DFT results

At the r2SCAN+D3(BJ)-ATM level, rubidium lithium bromide (RbLiBr2) [Immm] (at 3 GPa) shows an atomic volume of 27.2 Å3/atom. Measurements on RbLiBr2 (Cmcm) at ambient pressure find a volume of 31.56 Å³/atom (diffraction).